Calculated properties

With r²SCAN, we obtain for PuSi (Pnma) a magnetization M of 2.9 μ_B/atom. Experimentally, PuSi (Pnma) has a saturation moment per atom of 0.165 μB (saturation magnetisation).

Calculations on a neutral In interstitial in Rh3In4 (R-3m) (28-atom cell) with GGA-PBEsol yield a density of states within about 0.4 eV of the Fermi energy of 0.371 states/eV per atom.

With GGA-PBEsol, we obtain for a film with its surfaces parallel to the (100) planes of LuAu$_3$ (approximately 7 Å thick, with Cu on the outermost Au sites) an average distance from each atom to its closest neighbor of 2.704 Å, a thickness excluding van der Waals radii of 4.519 Å and a distance from a substituted site to the nearest host atom in the film of 2.737 Å.

Calculations on ordered Mg$_{0.25}$Cd$_{0.75}$S (P$\bar{4}$3m, #215) with HSE yield a mass density of 4.107 g/cm3, an average distance from each atom to its closest neighbor of 2.492 Å, an a of 5.829 Å, an average nearest-neighbor distance around Cd (CN = 4) of 2.546 Å and an average nearest-neighbor distance around Mg (CN = 4) of 2.460 Å.